DFT results

1. TaInSeCl4 in C2: LDA V/N 24.5 Å³/atom
2. Os3As2 in P-3m1, +1.5% shear strain between [0001] and [11-20]: HSE06 density of electronic states g(E) within roughly 0.2 eV on either side of the Fermi level 0.464 states/eV per atom, E_strain 1.039 meV/atom, τ 1.666 GPa
3. AgCNTe in Cm: HSE06 maximum zone-centre phonon frequency ω_max of the modelled cell 2265 cm⁻¹
4. Sr7CaP4 in R3m: rVV10 density of electronic states g(E) within roughly 0.4 eV on either side of the Fermi level 0.560 states/eV per atom, G_H 8.65 GPa, Hill-averaged Young's modulus 22.31 GPa, maximum zone-centre phonon frequency ω_max of the modelled cell 260.0 cm⁻¹, alloy formation enthalpy from the R-3m parent compounds Sr₂P and Ca₂P 1.417 meV/atom, Poisson's ratio (Hill) 0.290
5. Ti₂Au₃ in C2/m: PBEsol density of electronic states g(E) within roughly 0.2 eV on either side of the Fermi level 1.014 states/eV per atom, spin polarisation near the Fermi level 30.81 %, largest on-site spin moment 0.566 μ_B
6. TiNi₂ in Cmcm, -1% uniaxial strain along [010]: SevenNet-0 (machine-learned potential) lowest zone-center optical phonon frequency (negative if imaginary) 116.3 cm⁻¹
7. TiNb₂C₂ in Immm: SOGGA density of electronic states g(E) within roughly 0.2 eV on either side of the Fermi level 0.470 states/eV per atom
8. Pb₂LaTaO₆ in R-3: PBEsol enthalpy of formation -2.35 eV per atom
9. Cs₄Ba₃SrAs₂Sb₂ in Fmm2: PBEsol enthalpy of formation -0.77 eV per atom
10. ordered Zn₀.₇₅Cd₀.₂₅Sn₂ in Pm-3m: r²SCAN cell length a 6.769 Å, mass density 6.737 g/cc, mean nearest-neighbour (NN) spacing 2.910 Å
11. Cr₂Sn in I4/mmm: PET-OMat-S (machine-learned potential) K_0 108 GPa
12. CdSb-type ZnAs: r²SCAN cell length a 5.677 Å, b 7.240 Å, lattice constant c 7.561 Å, mass density 5.997 g/cc, mean nearest-neighbour (NN) spacing 2.447 Å, min. As–1NN distance 2.426 Å; vs experiment: a = 5.679, b = 7.277, c = 7.559 Å (powder, X-ray diffraction, on the paper's own axes)